DFT results

We ran r2SCAN on Li2Mg4CoAu [No. 166] and found that its calculated band gap is 0.0 eV.
As measured, bulk SnSe (Pnma) has a band gap of 0.9 eV (indirect). We ran SCAN on a NaCl-type SnSe(110) slab (12.6 Å film) and found that its calculated band gap is 0.7 eV.
In experiments on bulk GaAs (sphalerite, F-43m), the band gap is 1.42 eV (298 K). We ran PBE on the (110) surface of zinc-blende GaAs [F-43m] (14.2 Å film) and found that its calculated band gap is 0.8 eV.
Experimentally, bulk Bi2OS2 (tetragonal layered, CeOBiS2 type, P4/nmm) has a band gap of 0.99 eV (powder, diffuse reflectance). When a 2D form of Bi2OS2 [No. 129] (2 layers) is calculated with HSE06@PBE, the calculated band gap is 0.9 eV.
We ran HSE06@PBE on ordered K2Se0.5S0.5 [No. 123] and found that its calculated band gap is 3.0 eV.
When a sheet of CuSe [Pmmn] (2 layers) is calculated with PBE+D3(BJ), the calculated band gap is 0.0 eV.
When bulk PbTe (rock-salt, Fm-3m) is measured, the band gap is 0.3 eV. We ran PBEsol on a (110)-oriented surface of altaite (PbTe) (6.9 Å film) and found that its calculated band gap is 0.0 eV.
Experimentally, bulk InSb (cubic, F-43m) has a band gap of 0.18 eV (300 K). When the (110) surface of zinc-blende InSb [F-43m] (7.0 Å film) is calculated with r2SCAN, the calculated band gap is 0.5 eV.
We ran PBEsol on ordered AlAs0.75P0.25 [No. 186] and found that its calculated band gap is 1.6 eV.
When the (11-20) surface of MgCdS2 [R3m] (8.1 Å film) is calculated with HSE06@PBE, the calculated band gap is 3.4 eV.
We ran r2SCAN on ordered Ge0.5Si0.5O2 [No. 3] and found that its calculated band gap is 5.1 eV.
When a LiBiI4(110) slab [No. 74] (12.5 Å film) is calculated with HSE06 (remark: doubtful: differences from other cells or methods may come from unequal k-meshes, smearings or other settings), the calculated band gap is 2.8 eV.
Experiment gives Ba0.5Sr0.5TiO3 (alloy, Pm-3m) an optical gap of 3.05 eV (film, spin-coated at 5500 rpm on Si, annealed at 850 C, Tauc plot from reflectance). When BaSrTi2O6 [No. 225] is calculated with PBEsol, the calculated band gap is 1.7 eV.
We ran HSE06@PBE on ordered GaSe0.5S0.5 [No. 156] and found that its calculated band gap is 1.9 eV.
We ran LDA on ordered In1.5Ga0.5Se3 [No. 146] and found that its calculated band gap is 0.0 eV.
When Hf2SnGeO8 [No. 6] is calculated with PBEsol, the calculated band gap is 2.4 eV.
When Hf2SiGeO8 [No. 8] is calculated with PBE0@PBE, the calculated band gap is 6.8 eV.
We ran PBE on a (0001) film of La (about 9 Å thick, with Sc for the outermost La) and found that its calculated band gap is 0.0 eV.
Experimentally, SiO2 (amorphous, fused silica) has a band gap of 8.9 eV. When SiO2 [I-4] is calculated with PBE0@PBE, the calculated band gap is 8.2 eV.
When Al5In3Ga2As10 [Pm] is calculated with HSE06, the calculated band gap is 1.5 eV.
When an ordered Sn0.5Si0.5C(11-20) slab [No. 160] (10.0 Å film) is calculated with HSE06@PBE, the calculated band gap is 1.1 eV.
When a 2D form of SnPtS4 [No. 10] (1 layer) is calculated with HSE06@PBE, the calculated band gap is 2.1 eV.
When ZnS0.5Te0.5 (alloy) is measured, the band gap is 2.36 eV. When ordered ZnS0.5Te0.5 [No. 156] is calculated with PBE, the calculated band gap is 0.3 eV.
When TiZrTe4 [P2/m] is calculated with RPBE, the calculated band gap is 0.0 eV.
We ran HSE06+D3(BJ) on a monoclinic LaBO3(010) slab (7.7 Å film) and found that its calculated band gap is 5.3 eV.
We ran GW (G₀W₀@PBE) on Be2ZnCdO4 [No. 6] and found that its calculated band gap is 2.9 eV.
In the lab, GeS (Pnma) shows a band gap of 1.6 eV (nanostructure, 60 layers, absorption edge). When a 2D form of orthorhombic GeS (1 layer) is calculated with HSE06@PBE, the calculated band gap is 2.3 eV.
In experiments on GaS (hexagonal layered, P63/mmc), the optical gap is 3.02 eV (few layers, film, 2 layers, UV-visible absorption spectroscopy). When a sheet of GaS [P-6m2] (2 layers) is calculated with HSE06@PBE, the calculated band gap is 2.8 eV.
We ran HSE06@PBE on Ag2AlGaTe4 [No. 82] and found that its calculated band gap is 1.3 eV.
Experimentally, PbBi2Te4 (R-3m) has a band gap of 0.23 eV (an indirect gap, at 17 K, by angle-resolved photoemission, on a single crystal). We ran HSE06 on a 2D form of rucklidgeite (PbBi2Te4) (1 layer) and found that its calculated band gap is 1.4 eV.
When the (110) surface of ScTaMnCo [P4mm] (10.8 Å film) is calculated with PBEsol (remark: doubtful), the calculated band gap is 0.0 eV.
We ran PBE+D3(BJ) on a sheet of HfSSe [P3m1] (1 layer) and found that its calculated band gap is 0.7 eV.